DFT results

We ran rev-vdW-DF2 on SeTe in C2/m (+2% biaxial strain in the (001) plane) and found that its cell volume per atom is 30.5 A^3/atom.
We ran PBEsol+DMFT on CrCu4 in P-1 (remark: not the ground state) and found that its long-time d-shell moment in the paramagnet (maximum over sites) is 3.848 μB and its largest instantaneous d-shell magnetic moment is 4.009 μB.
We ran DD-RSH-CAM on Ga2Al3N5 in Imm2 (+6.75% shear strain between [001] and [100]) and found that its calculated energy gap is 4.88 eV. In the lab, Al0.6Ga0.4N (alloy, wurtzite, P63mc) shows a band gap of 4.72 eV (film, 295 K, optical transmission).
We ran PBEsol on NaZrPO5 in C2/c (+2.4% biaxial strain in the (001) plane) and found that its cell volume per atom is 13.2 A^3/atom.